Computed values

Crystal; Space group; Case; Method; Result; experimental value
KBa₄Sb₃O; I4/mcm; -; SevenNet-0 (machine-learned potential); "VRH shear modulus G 9.25 GPa; E_Hill 23.89 GPa; second-order elastic constant C11 30.80 GPa; second-order elastic constant C12 9.26 GPa; second-order elastic constant C13 14.75 GPa; second-order elastic constant C33 34.50 GPa"; -
GaAlBN₃; P3m1; -; PET-OMAD-S (machine-learned potential); "VRH shear modulus G 97.75 GPa; E_Hill 255.6 GPa; second-order elastic constant C11 329.5 GPa; second-order elastic constant C12 199.4 GPa; second-order elastic constant C13 101.6 GPa; second-order elastic constant C33 539.2 GPa"; -
SnCdSe₂; R3m; -; PET-OMAD-S (machine-learned potential); "VRH shear modulus G 12.66 GPa; E_Hill 34.35 GPa; Poisson's ratio (Voigt–Reuss–Hill average) 0.357; longitudinal sound velocity v_l (polycrystalline) 3.163 km/s; v_t (polycrystal) 1.492 km/s; Debye temperature from elastic constants 163.8 K"; -
Ti₂CuAl₂; R3m; -; EAM (force field); "VRH shear modulus G 28.16 GPa; E_Hill 76.03 GPa; second-order elastic constant C11 138.7 GPa; second-order elastic constant C12 71.89 GPa; second-order elastic constant C13 52.93 GPa; second-order elastic constant C33 129.5 GPa"; -
Cr₂MoN₃; P3̄m1; -; SevenNet-0 (machine-learned potential); "VRH shear modulus G 33.17 GPa; E_Hill 96.11 GPa; second-order elastic constant C11 338.9 GPa; second-order elastic constant C12 283.9 GPa; second-order elastic constant C13 289.6 GPa; second-order elastic constant C33 452.4 GPa"; -
Ge₁₁Si; Cm; -; PET-OMat-S (machine-learned potential); "VRH shear modulus G 43.82 GPa; E_Hill 104.9 GPa"; -
beta′-AgMg; -; -; MACE-MPA-0 (machine-learned potential); "VRH shear modulus G 23.39 GPa; E_Hill 61.82 GPa; second-order elastic constant C11 70.64 GPa; second-order elastic constant C12 51.25 GPa; second-order elastic constant C44 41.58 GPa"; C11 83.8 GPa (single crystal, 300 K, ultrasonic pulse-echo), C12 56 GPa (B2, single crystal, 298 K), C44 48 GPa (B2, single crystal, 298 K)
Ti₂TaVC₄; C2/m; -; GFN1-xTB (tight binding); "VRH shear modulus G 177.9 GPa; E_Hill 430.2 GPa; Poisson's ratio (Voigt–Reuss–Hill average) 0.209; longitudinal sound velocity v_l (polycrystalline) 7.330 km/s; v_t (polycrystal) 4.445 km/s; Debye temperature from elastic constants 712.1 K"; -
HSe; P4₁2₁2; -; SevenNet-l3i5+D3(BJ) (machine-learned potential); "VRH shear modulus G 10.14 GPa; E_Hill 26.50 GPa; second-order elastic constant C11 43.81 GPa; second-order elastic constant C12 16.49 GPa; second-order elastic constant C13 16.01 GPa; second-order elastic constant C33 26.87 GPa"; -
Mn₆GaSn; P6̄m2; -; MACE-MPA-0 (machine-learned potential); "VRH shear modulus G 52.60 GPa; E_Hill 126.5 GPa; second-order elastic constant C11 165.6 GPa; second-order elastic constant C12 62.02 GPa; second-order elastic constant C13 13.91 GPa; second-order elastic constant C33 139.1 GPa"; -
TaMo₂; P3̄m1; -; MACE-MPA-0 (machine-learned potential); "VRH shear modulus G 99.48 GPa; E_Hill 268.4 GPa; second-order elastic constant C11 422.5 GPa; second-order elastic constant C12 221.2 GPa; second-order elastic constant C13 249.7 GPa; second-order elastic constant C33 377.1 GPa"; -
B₃As₂Sb; Imm2; lattice parameters set to B₃P₂Sb values; revPBE+D3(BJ); "VRH shear modulus G 136.8 GPa; E_Hill 335.2 GPa; Poisson's ratio (Voigt–Reuss–Hill average) 0.225; longitudinal sound velocity v_l (polycrystalline) 7.712 km/s; v_t (polycrystal) 4.593 km/s"; -
B₂NP; P6̄m2; -; LDA; "VRH shear modulus G 52.42 GPa; E_Hill 133.3 GPa; second-order elastic constant C11 483.6 GPa; second-order elastic constant C12 223.1 GPa; second-order elastic constant C13 4.26 GPa"; -
KCu₄In₆; P6̄m2; -; PET-OMAD-S (machine-learned potential); "VRH shear modulus G 24.69 GPa; E_Hill 64.50 GPa; second-order elastic constant C11 85.75 GPa; second-order elastic constant C12 40.96 GPa; second-order elastic constant C13 41.00 GPa; second-order elastic constant C33 82.48 GPa"; -
Ni₂OS; P3m1; -; MACE-MPA-0 (machine-learned potential); "VRH shear modulus G 32.17 GPa; E_Hill 82.19 GPa; second-order elastic constant C11 101.5 GPa; second-order elastic constant C12 48.76 GPa; second-order elastic constant C13 20.99 GPa; second-order elastic constant C33 174.4 GPa"; -
InAlO₃; Cm; -; SevenNet-l3i5+D3(BJ) (machine-learned potential); "VRH shear modulus G 60.70 GPa; E_Hill 154.5 GPa; Poisson's ratio (Voigt–Reuss–Hill average) 0.273; longitudinal sound velocity v_l (polycrystalline) 5.871 km/s; v_t (polycrystal) 3.283 km/s; Debye temperature from elastic constants 486.4 K"; -
L12 Pt3Ni; Pm-3m; -; SevenNet-0 (machine-learned potential); "VRH shear modulus G 65.68 GPa; E_Hill 180.7 GPa; second-order elastic constant C11 287.3 GPa; second-order elastic constant C12 218.2 GPa; second-order elastic constant C44 100.9 GPa; Poisson's ratio (Voigt–Reuss–Hill average) 0.375"; -
Pt₂PdIrSi₄; Pm; -; PET-OMat-S (machine-learned potential); "VRH shear modulus G 81.36 GPa; E_Hill 211.7 GPa; Poisson's ratio (Voigt–Reuss–Hill average) 0.301; longitudinal sound velocity v_l (polycrystalline) 5.080 km/s; v_t (polycrystal) 2.710 km/s; Debye temperature from elastic constants 365.4 K"; -
RuCoAl₂; I4mm; -; MACE-MPA-0 (machine-learned potential); "VRH shear modulus G 118.3 GPa; E_Hill 293.7 GPa; highest Γ-point phonon frequency of the simulation cell 382.1 cm^-1; energy relative to the P4/mmm ordering with 33% unlike pairs -7.709 meV per atom; Poisson's ratio (Voigt–Reuss–Hill average) 0.242; longitudinal sound velocity v_l (polycrystalline) 7.038 km/s"; -
BaSrHf₂O₆; Fm3̄m; -; PBEsol; "VRH shear modulus G 108.1 GPa; E_Hill 269.1 GPa; second-order elastic constant C11 362.6 GPa; second-order elastic constant C12 82.41 GPa; second-order elastic constant C44 90.77 GPa"; -
Hg₂SeTe; R3m; -; r²SCAN; "VRH shear modulus G 13.15 GPa; E_Hill 35.89 GPa; second-order elastic constant C11 66.30 GPa; second-order elastic constant C12 34.72 GPa; second-order elastic constant C13 30.84 GPa; second-order elastic constant C33 72.14 GPa"; -
CdZn₂Se₃; P3m1; -; r²SCAN; "VRH shear modulus G 23.49 GPa; E_Hill 62.29 GPa; second-order elastic constant C11 94.39 GPa; second-order elastic constant C12 41.44 GPa; second-order elastic constant C13 38.40 GPa"; -
MgZnF4; P-421m; -; SevenNet-0+D3(BJ) (machine-learned potential); "VRH shear modulus G 39.98 GPa; E_Hill 105.7 GPa; second-order elastic constant C11 125.2 GPa; second-order elastic constant C12 89.80 GPa; second-order elastic constant C13 73.32 GPa; second-order elastic constant C33 172.0 GPa"; -
BaPbHf₂O₆; P4/mmm; -; PBEsol; "VRH shear modulus G 98.06 GPa; E_Hill 248.8 GPa; second-order elastic constant C11 352.1 GPa; second-order elastic constant C12 94.05 GPa; second-order elastic constant C13 90.14 GPa"; -
Zr2WHfSi4; Pm; -; SevenNet-0 (machine-learned potential); "VRH shear modulus G 50.88 GPa; E_Hill 137.9 GPa; Poisson's ratio (Voigt–Reuss–Hill average) 0.355; longitudinal sound velocity v_l (polycrystalline) 5.277 km/s; v_t (polycrystal) 2.500 km/s; Debye temperature from elastic constants 327.3 K"; -
Ru₂PtNi₂Si₁₀; R3m; -; PET-OMat-S (machine-learned potential); "VRH shear modulus G 32.31 GPa; E_Hill 90.35 GPa; second-order elastic constant C11 186.8 GPa; second-order elastic constant C12 122.1 GPa; second-order elastic constant C13 126.9 GPa; second-order elastic constant C33 207.8 GPa"; -
PbSnS₂; R3̄m; -; PET-OMat-S (machine-learned potential); "VRH shear modulus G 26.52 GPa; E_Hill 68.42 GPa; second-order elastic constant C11 87.75 GPa; second-order elastic constant C12 30.30 GPa; second-order elastic constant C13 44.27 GPa; second-order elastic constant C33 74.80 GPa"; -
LiLu4ScS8; F-43m; -; PET-OMat-S (machine-learned potential); "VRH shear modulus G 19.14 GPa; E_Hill 51.71 GPa; second-order elastic constant C11 76.45 GPa; second-order elastic constant C12 48.54 GPa; second-order elastic constant C44 23.65 GPa"; -
rock-salt AlN; -; -; MEAM (force field); "VRH shear modulus G 214.8 GPa; E_Hill 511.8 GPa; second-order elastic constant C11 479.0 GPa; second-order elastic constant C12 175.2 GPa; second-order elastic constant C44 270.9 GPa; Poisson's ratio (Voigt–Reuss–Hill average) 0.191"; AlN (P63mc): shear modulus 127 GPa (ceramic, hot pressed, 1% porosity), Young's modulus 330 GPa (substrate ceramic), Poisson's ratio 0.25 (ceramic, 298 K)
Zn₄SeTe₃; R3m; -; PET-MAD-S 1.6 (machine-learned potential); "VRH shear modulus G 25.13 GPa; E_Hill 64.49 GPa; second-order elastic constant C11 87.73 GPa; second-order elastic constant C12 32.33 GPa; second-order elastic constant C13 27.96 GPa; second-order elastic constant C33 94.64 GPa"; -
InAlAsSb; P3m1; -; PET-MAD-S 1.6 (machine-learned potential); "VRH shear modulus G 25.31 GPa; E_Hill 65.58 GPa; second-order elastic constant C11 91.59 GPa; second-order elastic constant C12 39.98 GPa; second-order elastic constant C13 26.70 GPa; second-order elastic constant C33 111.2 GPa"; -
Cu₂GaAlO₄; C2/m; -; SevenNet-0+D3(BJ) (machine-learned potential); "VRH shear modulus G 57.92 GPa; E_Hill 156.0 GPa; Poisson's ratio (Voigt–Reuss–Hill average) 0.347; longitudinal sound velocity v_l (polycrystalline) 6.600 km/s; v_t (polycrystal) 3.196 km/s; Debye temperature from elastic constants 487.8 K"; -